First-principles data

manganese sulfide (Fm-3m) was studied in BLYP (remark: not the ground state), where its mean atomic volume equals 18 Å³ per atom. Measurements on it find a volume of 17.82 Å³/atom (diffraction). Nb1 Si2 Ti1 (Pmmm) was studied in PBE, where its softest optical mode frequency at q = 0 (negative if unstable) equals -69.87 cm^-1. B1 indium nitride (under uniaxial strain of +1.6% in the [001] direction) was studied in PBE, where its softest optical mode frequency at q = 0 (negative if unstable) equals 185.4 cm^-1. Within revPBE, α-CsCl (Pm-3m) (+1.5% biaxial strain in the (001) plane, other dimensions held) is found to have an E_strain of 2.128 meV atom⁻¹ and an average in-plane stress (tensile positive) of 0.575 GPa. rock-salt GaP (Fm-3m) was studied in GFN1-xTB (tight binding), where its B_0 equals 80 GPa. Measurements on GaP (cubic, F-43m) find a bulk modulus of 89 GPa. Bi1 Cu1 F1 N1 (R3m) (constrained to the CuBiNH lattice) was studied in rev-vdW-DF2, where its avg. Fermi velocity v_F equals 2.059 10⁵ m/s. Within LDA, CuPt-ordered GaP0.5As0.5 (R3m) is found to have a mean atomic volume of 21 Å³ per atom. Within PBE, As4 Dy1 Mn3 Rh3 (Amm2) is found to have a lattice parameter a of 3.845 Å, a unit cell dimension b of 7.180 Å and a c-axis lattice parameter of 12.40 Å. Within PBEsol, Sn2S3Se (Imm2) (+0.75% biaxial strain in the (001) plane) is found to have an E_strain of 0.428 meV atom⁻¹ and an average in-plane stress (tensile positive) of 0.498 GPa. F5 Fe1 K1 Pd1 (Imma) was studied in PBE+U, where its lattice parameter a equals 6.358 Å, its unit cell dimension b equals 7.442 Å and its c-axis lattice parameter equals 10.84 Å. Within PBEsol, Cd2 Mn1 Te3 (Cm) (under uniaxial strain of +2% in the [010] direction) is found to have a mean atomic volume of 32 Å³ per atom. copper cobalt tin sulfide (Fmm2) was studied in LDA, where its magnetic moment per atom equals 0.0 μ_B/atom.